Simulation summary

Zn₂SeTe in R3m, no. 160, -3% biaxial strain in the (0001) plane; DFT (PBE); V/N 25.4 Å³/atom
rock-salt nickel(II) oxide, -1% biaxial strain in the (001) plane; DFT (PBEsol) (remark: not the ground state); V/N 8.6 Å³/atom; vs observed: unstrained NiO (Fm-3m): volume = 9.08 Å³/atom (diffraction)
Ta3W2C5 in R-3m, +3% biaxial strain in the (0001) plane; DFT (r2SCAN); V/N 11.3 Å³/atom
LaMnZn₂ in P4/mmm, no. 123, -0.75% biaxial strain in the (001) plane; SevenNet-l3i5 (machine-learned potential); V/N 19.0 Å³/atom
RuPtCu2Al8 in C222, -2.25% biaxial strain in the (001) plane; DFT (PBEsol); V/N 14.7 Å³/atom
SiGe in P2₁/m, no. 11; DFT (PBE); V/N 22.1 Å³/atom
δ′-dititanium nitride in I4₁/amd, no. 141; DFT (r2SCAN); V/N 12.6 Å³/atom; vs observed: volume = 12.58 Å³/atom (diffraction)
cubic perovskite CsHgF3 in Pm-3m; DFT (LDA); V/N 18.3 Å³/atom; vs observed: volume = 19.09 Å³/atom (diffraction)
8H-silicon carbide; MACE-MPA-0 (machine-learned potential); V/N 10.6 Å³/atom; vs observed: volume = 10.34 Å³/atom (8-layer polytype, diffraction)
NaI in Fm-3m, -1% biaxial strain in the (111) plane; DFT (PBEsol); V/N 32.5 Å³/atom; vs observed: unstrained NaI (Fm-3m): volume = 33.90 Å³/atom (diffraction)
α-Ga2O3 in R-3c, at 6 GPa; DFT (PBEsol); V/N 9.4 Å³/atom; vs observed: Ga2O3 (C2/m) at ambient pressure: volume = 10.44 Å³/atom (273 K, diffraction)
L10 FePd in P4/mmm; MEAM (force field); V/N 13.6 Å³/atom
Zn₃SeTe₂ in I-4m2, no. 119, I-4m2 order; MACE-MPA-0 (machine-learned potential); V/N 27.8 Å³/atom
FeCo₂Sn₃ in Cmmm, no. 65; AM05; V/N 16.5 Å³/atom
CuCoPtNi in Pmmm, no. 47; PET-OMat-S (machine-learned potential); V/N 12.4 Å³/atom
CsCl-type thallium(I) iodide in Pm-3m, no. 221; PET-OMat-S (machine-learned potential); V/N 39.4 Å³/atom; vs observed: volume = 36.99 Å³/atom (diffraction)